{"compound": "Nb2WTiO8", "space_group": "Cmmm", "system": "(100) surface, 10.2 Å film", "method": "SCAN+rVV10", "remark": "doubtful: it includes the strain energy of another functional's geometry", "E_surf [J/m²]": 1.2}
{"compound": "cubic copper(II) aluminate", "space_group": "#227", "system": "Re_Al center, 1/8 substitution", "method": "AM05", "remark": "doubtful: it includes the strain energy of another functional's geometry", "substitution energy E_sub [eV]": 3.7}
{"compound": "monoclinic zirconium(IV) oxide", "space_group": "#14", "system": "Mg_Zr center, 1/8 substitution", "method": "r2SCAN+D3(BJ)", "net magnetic moment of the simulation cell (spin only) [μ_B]": 2, "maximum local spin moment [μ_B]": 0.650}
{"compound": "TiPd5Cu2", "space_group": "I4/mmm", "system": "(100) surface, 5.9 Å film", "method": "GGA-PBEsol", "E_vac − EF [eV]": 4.9}
{"compound": "CdS", "space_group": "R3m", "system": "(11-20) surface, 4.1 Å film", "method": "r2SCAN+D3(BJ)", "E_surf [J/m²]": 0.5}
{"compound": "rhombohedral Ag3 Bi2 Fr1 K2", "space_group": "#166", "method": "GGA-PBEsol", "Voigt–Reuss–Hill shear modulus [GPa]": 11.31, "E_VRH [GPa]": 28.48, "elastic tensor component C11 [GPa]": 34.14, "elastic tensor component C12 [GPa]": 13.26, "elastic tensor component C13 [GPa]": 13.46, "elastic tensor component C33 [GPa]": 28.88}
{"compound": "hexagonal Al3 Ge2 Mg3 Pt1", "space_group": "#189", "method": "PET-OMAD-S (machine-learned potential)", "Voigt–Reuss–Hill shear modulus [GPa]": 42.72, "E_VRH [GPa]": 109.2, "elastic tensor component C11 [GPa]": 136.5, "elastic tensor component C12 [GPa]": 52.78, "elastic tensor component C13 [GPa]": 56.73, "elastic tensor component C33 [GPa]": 130.9}
{"compound": "Ca2MgPt4Al3", "space_group": "P-4m2", "system": "Pb substituting for Mg, 1 in 4", "method": "GGA-PBEsol", "remark": "doubtful: it relaxed to a cell whose proportions differ from the given one's by over 8%", "D(E) averaged from about 0.4 eV below to about 0.4 eV above EF [states/eV per atom]": 0.451}
{"compound": "Co2Ni5Pt3Cu6", "space_group": "P1", "method": "r²SCAN", "remark": "doubtful", "formation energy from the elements [eV/atom]": 0.0}
{"compound": "monoclinic Cu8 Ga1 Y3", "space_group": "#8", "method": "rev-vdW-DF2", "D(E) averaged from about 0.4 eV below to about 0.4 eV above EF [states/eV per atom]": 0.550}
{"compound": "ThSi2-type YSi2", "space_group": "I41/amd", "method": "optB88-vdW", "D(E) averaged from about 0.4 eV below to about 0.4 eV above EF [states/eV per atom]": 0.446}
{"compound": "HfTe", "space_group": "P-6m2", "method": "r2SCAN+SOC", "calculated band gap [eV]": 0.0}
{"compound": "YZnGeN3", "space_group": "Cc", "system": "neutral N vacancy (next to 1 Ge, 2 Y and 1 Zn), 36-atom cell", "method": "DD-r2SCANH", "remark": "doubtful", "calculated widest band gap in the vicinity of the Fermi level [eV]": 1.423}
{"compound": "(11-20)-oriented rhombohedral Au1 C1 Mn2 surface", "space_group": "#166", "system": "film thickness 7.2 Å", "method": "GGA-PBEsol", "E_surf [J/m²]": 2.2}
{"compound": "trigonal Hg1 Mg3 Te8 Zn4", "space_group": "#156", "system": "Cu_Zn center (site 1 of 4), 1/12 substitution", "method": "optPBE-vdW", "remark": "doubtful", "net magnetic moment of the simulation cell (spin only) [μ_B]": 0.393, "maximum local spin moment [μ_B]": 0.073}
{"compound": "trigonal Hf2 Nb1 S10 Zr2", "space_group": "#156", "system": "P_S center (site 4 of 10), 1/30 substitution", "method": "rVV10", "D(E) averaged from about 0.4 eV below to about 0.4 eV above EF [states/eV per atom]": 0.292}
{"compound": "monoclinic Co1 Mn2 O6", "space_group": "#12", "system": "two-dimensional (2D) nanosheet, thickness of 2 layers", "method": "HSE06+D3(BJ)", "remark": "not the ground state", "magnetization M [μB per atom]": 0.8}
{"compound": "orthorhombic La3 Si4 Y1", "space_group": "#38", "method": "MACE-MPA-0 (machine-learned potential)", "polycrystalline shear wave velocity [km/s]": 2.903, "θD from the mean sound velocity [K]": 328.3}
{"compound": "orthorhombic Ag1 Cu1 Mo1 Pd5", "space_group": "#42", "method": "vdW-DF3-opt1", "remark": "doubtful: it includes the strain energy of another functional's geometry", "energy relative to the composition-weighted average of MoPd5Ag2 and MoPd5Cu2 in their I4/mmm forms [meV atom⁻¹]": 18.59}
{"compound": "triclinic Cu2 Zn10 Zr1", "space_group": "#2", "system": "Cd_Zn center (10-fold site), 1/20 substitution", "method": "r²SCAN", "D(E) averaged from about 0.4 eV below to about 0.4 eV above EF [states/eV per atom]": 0.276}
{"compound": "CaGeO3 perovskite", "space_group": "Pnma", "system": "(100) surface, 8.0 Å film", "method": "rigid-ion Morse (force field)", "E_surf [J/m²]": 1.9}
{"compound": "TiSi2", "space_group": "P3212", "system": "Ge substituting for Ti, 1 in 9", "method": "r²SCAN", "D(E) averaged from about 0.4 eV below to about 0.4 eV above EF [states/eV per atom]": 0.383}
{"compound": "hexagonal palladium monotelluride", "system": "Bi_Te center, 1/16 substitution", "method": "r²SCAN", "D(E) averaged from about 0.4 eV below to about 0.4 eV above EF [states/eV per atom]": 0.481}
{"compound": "CsPO3", "space_group": "Pnma", "method": "r²SCAN", "lattice constant a [Å]": 4.587, "length of lattice vector b [Å]": 6.524, "lattice constant c [Å]": 13.28}
{"compound": "tetragonal Au1 Ba2 Pd4 Sn3", "space_group": "#115", "system": "Va_Au (q = 0) center, 40-atom host supercell", "method": "r²SCAN", "mean outward relaxation of the nearest neighbours around the defect [Å]": -0.004, "maximum change in position of a host atom [Å]": 0.038}
{"compound": "orthorhombic As4 Cu1 Ge3", "space_group": "#31", "system": "Ga_As center (site 1 of 3), 1/16 substitution", "method": "GGA-PBEsol", "substitution energy E_sub [eV]": -0.2}
{"compound": "(100)-oriented tetragonal As1 Te1 U1 surface", "space_group": "#129", "system": "film thickness 10.2 Å", "method": "GGA-PBEsol", "E_vac − EF [eV]": 4.3}
{"compound": "monoclinic Al3 In5 P1 Sb7", "space_group": "#6", "system": "Sn_Sb center (site 4 of 7), 1/14 substitution", "method": "HSE", "calculated widest band gap in the vicinity of the Fermi level [eV]": 0.265, "calculated occupied-unoccupied gap [eV]": 0.000}
{"compound": "powellite (calcium molybdenum oxide)", "system": "Na_Mo center, 1/4 substitution", "method": "HISS", "calculated widest band gap in the vicinity of the Fermi level [eV]": 2.799, "calculated occupied-unoccupied gap [eV]": 0.218, "net magnetic moment of the simulation cell (spin only) [μ_B]": 5, "maximum local spin moment [μ_B]": 1.231, "observed": "undoped CaMoO4 (tetragonal scheelite, I41/a): band gap 4.5 eV (single crystal, optical absorption)"}
{"compound": "σ-Ni2P2O7", "space_group": "P21/c", "system": "neutral O vacancy (site 1 of 4), 44-atom cell", "method": "r²SCAN", "remark": "not the ground state", "mean outward relaxation of the nearest neighbours around the defect [Å]": -0.395, "maximum change in position of a host atom [Å]": 0.395}
{"compound": "(110)-oriented tetragonal Rh5 Si1 Zn4 surface", "space_group": "#123", "system": "film thickness 6.2 Å", "method": "rev-vdW-DF2", "remark": "doubtful: it includes the strain energy of another functional's geometry", "E_surf [J/m²]": 1.9}
{"compound": "CaAu3Zn3", "space_group": "P63/m", "method": "PET-OMat-S (machine-learned potential)", "V/N [Å³ per atom]": 19}